C2H6MnO6 (P21/c): theory against experiment

Volume. In the lab it is 10.10 Å³/atom (diffraction). Calculations give 9.7 Å³/atom with r2SCAN+U+rVV10.